Calculated properties

cervantite (SbO2) / HSE06 / computed band gap 3.3 eV [experiment: band gap 3.26 eV (powder, UV-vis absorption at room temperature)]
half-Heusler MnPtSn / vdW-DF-cx / net spin moment 1.2 μB/atom [experiment: saturation moment per atom 1.17 μB (ground state)]
CaCuP2O7 in #14 / B3LYP (remark: of the electrons alone, at long wavelengths) / optical index n 1.68 / double refraction 0.0740
sperrylite (PtAs2) / vdW-DF2 / polycrystalline shear modulus G 60.6 GPa / E (polycrystalline average) 149 GPa / aggregate Poisson's ratio 0.232 / elastic constant C11 205 GPa / elastic constant C12 37.1 GPa / elastic constant C13 37.1 GPa
rock-salt EuTe / r²SCAN+D4 / K0 36 GPa [experiment: bulk modulus 40 GPa (high-pressure compression)]
tetragonal FeTe in #129 / rVV10 / computed band gap 0.0 eV
wolframite InTaO4 in #13 / r²SCANh / computed lowest direct bandgap 5.37 eV
Heusler Mn2VGa in #225 / BLYP / unit-cell parameter a 5.890 angstrom [experiment: a = 5.905 Å (polycrystal, X-ray diffraction)]